Calculated properties

Crystal, Symmetry, Case, experiment, Method, Result
ScCo2Sn, Fm-3m, -, -, r2SCAN, mass density 7.78 g/cc; E_compound − E_competing phases -27 meV/atom; cohesive energy 4.55 eV atom⁻¹; DOS at EF 0.26 per eV per atom
Na₂FeO₃, "P-1, #2", -, -, "PBEsol+DMFT at 600 K, paramagnetic", largest DMFT instantaneous local moment m_inst along the spin quantisation axis 3.98 μ_B; largest long-lived local moment along one axis in paramagnetic DMFT 3.9 μ_B; paramagnetic DFT+DMFT gap 0.8 eV
LiBaNbSe₄, "I222, #23", -, -, r2SCANh, magnetization M 0.00 μB/atom
VSb₂, "I4/mcm, #140", -, -, LDA, computed band gap Eg 0.00 eV
Mn₃IrSi, "P2₁3, #198", non-spin-polarized, -, PBE, mass density 10.55 g/cc; cohesive energy 4.79 eV atom⁻¹; DOS at EF 2.13 per eV per atom
rutile OsO₂, -, -, volume = 10.75 Å³/atom (diffraction), PBEsol, V/N 10.5 A^3/atom
MgS, F-43m, -, "MgS (Fm-3m): cohesive energy = 739 kJ/mol (heats of formation); MgS (cubic, Fm-3m): density = 2.68 g/cm³ (298 K)", r2SCAN, mass density 2.06 g/cc; E_compound − E_competing phases 31 meV/atom; cohesive energy 3.98 eV atom⁻¹
Mn₆Co₂N, "I4/mmm, #139", -, -, r2SCAN, largest site-resolved magnetic moment 3.11 μ_B; magnetization 1.10 T; spin polarization ratio at the Fermi energy (absolute value) 17 %
LiCu₄As₂, "R-3m, #166", -, -, r2SCAN, magnetization M 0.00 μB/atom
LaYSc2O6, Pmc21, -, -, r2SCAN, magnetization M 0.00 μB/atom
HfO(OH)Cl, "C2/m, #12", -, -, HSE06, magnetization M 0.00 μB/atom
Y6NiGa2, Immm, -, -, r2SCAN, V/N 26.0 A^3/atom